Computed values

According to MACE-MPA-0 (machine-learned potential), CdAl2C (P6_3/mmc) (on the lattice of GaAl2C) has a polycrystalline shear modulus in the Voigt-Reuss-Hill approximation of 43.69 GPa, a VRH Young's modulus of 118.2 GPa, an elastic stiffness constant C11 of 203.3 GPa, an elastic stiffness constant C12 of 97.71 GPa, an elastic stiffness constant C13 of 85.90 GPa and an elastic stiffness constant C33 of 261.8 GPa. At the LDA level, potarite (PdHg) (P4/mmm) (+4.5% shear strain between [100] and [001]) shows a mean density of states in a window of roughly ±0.2 eV centred on EF of 0.265 states/eV per atom, an average vF of 10.00 10⁵ m/s, a strain energy of 8.615 meV/atom and a τ of 3.564 GPa. At the GGA-PBEsol level, BaSrMgS2I2 (Cmcm) shows a formation energy of -1.9 eV per atom. At the GGA-PBEsol level, PbTiAs2O8 (P-3) (on the lattice of BaTiAs2O8) shows a theoretical bandgap energy of 2.8 eV. According to r2SCAN+D3(BJ), GeH3Cl (Cmc2_1) (-2% biaxial strain in the (001) plane) has a strain energy of 0.557 meV/atom and a mean biaxial stress (tension positive) of -0.287 GPa. According to r²SCAN, NiPt (P2/m) (+2% uniaxial strain along [001]) has a mean density of states in a window of roughly ±0.4 eV centred on EF of 0.956 states/eV per atom, a spin polarization around the Fermi energy of -52.82 % and a largest on-site spin moment of 0.935 μB. Measurements on unstrained Ni0.5Pt0.5 (alloy, Fm-3m) find an ordered moment of 0.28 μB (for Ni, magnetic diffuse neutron scattering). At the GGA-PBEsol level, Ni2V2Se3S3 (Pm) shows a theoretical bandgap energy of 0.0 eV. At the r²SCAN level, ZrAgZn2 (Fm-3m) shows a cell length a of 6.430 Å, a density ρ of 8.242 g/cc and a mean NN distance of 2.784 Å. At the GGA-PBEsol level, a sheet of CuCl2 (+2.4% uniaxial strain in its plane, at right angles to a shortest lattice vector, other dimensions held) shows a magnetization M of 0.3 μB/atom. At the MS-B86bl level, BaIr2BAs (I4mm) (+5.4% shear strain between [110] and [001]) shows a mean density of states in a window of roughly ±0.2 eV centred on EF of 0.277 states/eV per atom, a strain energy of 6.987 meV/atom and a τ of 2.137 GPa. According to HSE, Ag2Zn3Al3 (R32) has a theoretical bandgap energy of 0.0 eV. According to rev-vdW-DF2, wolframite-type GaTaO4 (+2% biaxial strain in the (010) plane) has a theoretical Eg (direct) of 3.607 eV. At the PET-OMat-S (machine-learned potential) level, Cd3Zn4S3Te4 (R3m) shows an atomic volume of 28 Å³/atom. At the MACE-MPA-0 (machine-learned potential) level, NaCuMnSe2 (Cm) (+0.8% biaxial strain in the (001) plane) shows a strain energy of 0.671 meV/atom and a mean biaxial stress (tension positive) of 0.620 GPa. At the HSE level, Sr3RuO6 (C2/m) (-1.5% uniaxial strain along [100]) shows a magnetization M of 0.2 μB/atom. According to SevenNet-0 (machine-learned potential), Pt3Ni2Al (Cmmm) has a formation energy of -0.4 eV per atom.